Computed values

| Compound | Space group | System | Method | Remark | Result | measured |
|---|---|---|---|---|---|---|
| TaSbO5 | Cmcm | - | CHGNet 0.3.0 (machine-learned potential) | - | polycrystalline shear modulus in the Voigt-Reuss-Hill approximation 52.03 GPa; VRH Young's modulus 142.0 GPa; Hill-averaged Poisson ratio 0.364; polycrystalline longitudinal sound velocity 6.175 km/s; shear sound speed (polycrystalline) 2.851 km/s; Debye characteristic temperature from elastic data 395.0 K | - |
| ordered Sn<sub>0.125</sub>Si<sub>0.875</sub> | P-4m2, No. 115 | cell parameters taken from GeSi<sub>7</sub> | r²SCAN | - | polycrystalline shear modulus in the Voigt-Reuss-Hill approximation 61.62 GPa; VRH Young's modulus 156.4 GPa; C<sub>11</sub> 204.6 GPa; C<sub>12</sub> 52.11 GPa; C<sub>13</sub> 82.49 GPa | - |
| Cd<sub>3</sub>SeTe<sub>2</sub> | Imm2, No. 44 | cell parameters taken from Hg<sub>3</sub>SeTe<sub>2</sub> | PBE | - | polycrystalline shear modulus in the Voigt-Reuss-Hill approximation 13.95 GPa; VRH Young's modulus 36.86 GPa; Hill-averaged Poisson ratio 0.321; polycrystalline longitudinal sound velocity 3.146 km/s; shear sound speed (polycrystalline) 1.616 km/s | - |
| Pt<sub>3</sub>NiGe<sub>2</sub>Si<sub>2</sub> | Pm, No. 6 | - | MACE-MPA-0 (machine-learned potential) | - | polycrystalline shear modulus in the Voigt-Reuss-Hill approximation 56.97 GPa; VRH Young's modulus 152.6 GPa; Hill-averaged Poisson ratio 0.340; polycrystalline longitudinal sound velocity 4.520 km/s; shear sound speed (polycrystalline) 2.228 km/s; Debye characteristic temperature from elastic data 300.1 K | - |
| fluorite-type SnO<sub>2</sub> | - | - | PBEsol | - | polycrystalline shear modulus in the Voigt-Reuss-Hill approximation 63.06 GPa; VRH Young's modulus 171.9 GPa; C<sub>11</sub> 507.5 GPa; C<sub>12</sub> 59.17 GPa; C<sub>44</sub> 16.67 GPa; Hill-averaged Poisson ratio 0.363 | SnO2 (P42/mnm): shear modulus = 101.7 GPa, Young's modulus = 263 GPa (298 K), Poisson's ratio = 0.29 (single crystal, Voigt-Reuss-Hill average of ultrasonic elastic constants) |
| Zn2PCl | P3m1 | - | PBEsol+D3(BJ) | - | polycrystalline shear modulus in the Voigt-Reuss-Hill approximation 19.44 GPa; VRH Young's modulus 52.76 GPa; C<sub>11</sub> 113.3 GPa; C<sub>12</sub> 73.21 GPa; C<sub>13</sub> 31.52 GPa; C<sub>33</sub> 79.87 GPa | - |
| Pt<sub>2</sub>NCl | P-4m2, No. 115 | - | LDA | - | polycrystalline shear modulus in the Voigt-Reuss-Hill approximation 16.75 GPa; VRH Young's modulus 48.59 GPa; C<sub>11</sub> 233.9 GPa; C<sub>12</sub> 93.35 GPa; C<sub>13</sub> 143.2 GPa; C<sub>33</sub> 279.5 GPa | - |
| NiPd<sub>2</sub>CoGe<sub>4</sub> | Pm, No. 6 | - | SevenNet-0 (machine-learned potential) | doubtful: it relaxed to a cell whose proportions differ from the given one's by over 8% | polycrystalline shear modulus in the Voigt-Reuss-Hill approximation 24.86 GPa; VRH Young's modulus 68.66 GPa; Hill-averaged Poisson ratio 0.381; polycrystalline longitudinal sound velocity 3.877 km/s; shear sound speed (polycrystalline) 1.700 km/s; Debye characteristic temperature from elastic data 231.8 K | - |
| LuYOsZn | F-43m | - | PET-MAD-S 1.6 (machine-learned potential) | - | polycrystalline shear modulus in the Voigt-Reuss-Hill approximation 35.63 GPa; VRH Young's modulus 95.22 GPa; C<sub>11</sub> 131.4 GPa; C<sub>12</sub> 79.54 GPa; C<sub>44</sub> 44.11 GPa; Hill-averaged Poisson ratio 0.336 | - |
| ZnBe<sub>3</sub>O<sub>3</sub>Se | Pm, No. 6 | - | SevenNet-0 (machine-learned potential) | - | polycrystalline shear modulus in the Voigt-Reuss-Hill approximation 34.30 GPa; VRH Young's modulus 90.74 GPa | - |
| Pt<sub>2</sub>PdSi<sub>3</sub> | P4mm, No. 99 | - | SevenNet-l3i5 (machine-learned potential) | - | polycrystalline shear modulus in the Voigt-Reuss-Hill approximation 21.93 GPa; VRH Young's modulus 63.28 GPa; C<sub>11</sub> 178.4 GPa; C<sub>12</sub> 174.3 GPa; C<sub>13</sub> 169.4 GPa; C<sub>33</sub> 331.2 GPa | - |
| Mo<sub>3</sub>ZrN<sub>4</sub> | C2/m, No. 12 | - | PET-OMat-S (machine-learned potential) | - | polycrystalline shear modulus in the Voigt-Reuss-Hill approximation 94.20 GPa; VRH Young's modulus 252.9 GPa; Hill-averaged Poisson ratio 0.342; polycrystalline longitudinal sound velocity 6.835 km/s; shear sound speed (polycrystalline) 3.348 km/s; Debye characteristic temperature from elastic data 507.3 K | - |
| AlGa<sub>5</sub>As<sub>6</sub> | Cm, No. 8 | - | MACE-MPA-0+D3(BJ) (machine-learned potential) | - | polycrystalline shear modulus in the Voigt-Reuss-Hill approximation 36.70 GPa; VRH Young's modulus 94.92 GPa | - |
| NbTiS<sub>4</sub> | Cmmm, No. 65 | - | PET-OMat-S (machine-learned potential) | - | polycrystalline shear modulus in the Voigt-Reuss-Hill approximation 26.56 GPa; VRH Young's modulus 72.26 GPa; total energy with respect to the R-3m structure -263.0 meV per atom; Hill-averaged Poisson ratio 0.360; polycrystalline longitudinal sound velocity 5.755 km/s; shear sound speed (polycrystalline) 2.689 km/s | - |
| TiMo2SnSe8 | C2/m | - | SevenNet-0 (machine-learned potential) | - | polycrystalline shear modulus in the Voigt-Reuss-Hill approximation 12.56 GPa; VRH Young's modulus 33.72 GPa | - |
| double perovskite ScNaCs<sub>2</sub>Cl<sub>6</sub> | Fm-3m, No. 225 | - | vdW-DF2 | - | polycrystalline shear modulus in the Voigt-Reuss-Hill approximation 13.86 GPa; VRH Young's modulus 35.20 GPa; C<sub>11</sub> 46.80 GPa; C<sub>12</sub> 14.83 GPa; C<sub>44</sub> 12.60 GPa | - |
| NiVSi | F-43m, No. 216 | - | PET-OMat-S (machine-learned potential) | - | polycrystalline shear modulus in the Voigt-Reuss-Hill approximation 72.48 GPa; VRH Young's modulus 188.6 GPa; C<sub>11</sub> 237.9 GPa; C<sub>12</sub> 118.4 GPa; C<sub>44</sub> 82.46 GPa; Hill-averaged Poisson ratio 0.301 | - |
| CdZnSn2O6 | R3 | - | MACE-MPA-0 (machine-learned potential) | - | polycrystalline shear modulus in the Voigt-Reuss-Hill approximation 35.52 GPa; VRH Young's modulus 97.61 GPa; C<sub>11</sub> 248.0 GPa; C<sub>12</sub> 124.5 GPa; C<sub>13</sub> 74.85 GPa; C<sub>33</sub> 162.0 GPa | - |
| Y<sub>3</sub>BePS<sub>4</sub> | P-43m, No. 215 | - | PET-OMat-S (machine-learned potential) | - | polycrystalline shear modulus in the Voigt-Reuss-Hill approximation 29.03 GPa; VRH Young's modulus 76.64 GPa; C<sub>11</sub> 96.80 GPa; C<sub>12</sub> 58.13 GPa; C<sub>44</sub> 38.12 GPa | - |
| CuAu-ordered In<sub>0.5</sub>Ga<sub>0.5</sub>Sb | - | - | PBEsol | doubtful: the k-mesh, or the interpolation on it, may be too coarse | polycrystalline shear modulus in the Voigt-Reuss-Hill approximation 20.36 GPa; VRH Young's modulus 53.33 GPa; Hill-averaged Poisson ratio 0.310; Vickers hardness (empirical model) 3.074 GPa; polycrystalline longitudinal sound velocity 3.622 km/s; shear sound speed (polycrystalline) 1.902 km/s | - |
| ordered CdTe<sub>0.75</sub>Se<sub>0.25</sub> | R3m, No. 160 | - | PET-OMat-S (machine-learned potential) | - | polycrystalline shear modulus in the Voigt-Reuss-Hill approximation 14.02 GPa; VRH Young's modulus 37.47 GPa; C<sub>11</sub> 58.95 GPa; C<sub>12</sub> 30.52 GPa; C<sub>13</sub> 26.31 GPa; C<sub>33</sub> 59.44 GPa | - |
| ZnHgSSe | R3m, No. 160 | - | PBEsol | - | polycrystalline shear modulus in the Voigt-Reuss-Hill approximation 20.09 GPa; VRH Young's modulus 54.19 GPa; C<sub>11</sub> 85.08 GPa; C<sub>12</sub> 41.20 GPa; C<sub>13</sub> 44.26 GPa; C<sub>33</sub> 114.1 GPa | - |
| B<sub>4</sub>SbP<sub>3</sub> | P-43m, No. 215 | - | PET-OMAD-S (machine-learned potential) | - | polycrystalline shear modulus in the Voigt-Reuss-Hill approximation 108.5 GPa; VRH Young's modulus 258.8 GPa; C<sub>11</sub> 251.7 GPa; C<sub>12</sub> 84.66 GPa; C<sub>44</sub> 129.2 GPa; Hill-averaged Poisson ratio 0.193 | - |
| ordered Sc<sub>0.5</sub>Ga<sub>0.5</sub>N | P4/mmm, No. 123 | - | MACE-MPA-0 (machine-learned potential) | - | polycrystalline shear modulus in the Voigt-Reuss-Hill approximation 110.9 GPa; VRH Young's modulus 278.9 GPa; C<sub>11</sub> 386.7 GPa; C<sub>12</sub> 67.47 GPa; C<sub>13</sub> 131.2 GPa; C<sub>33</sub> 294.9 GPa | - |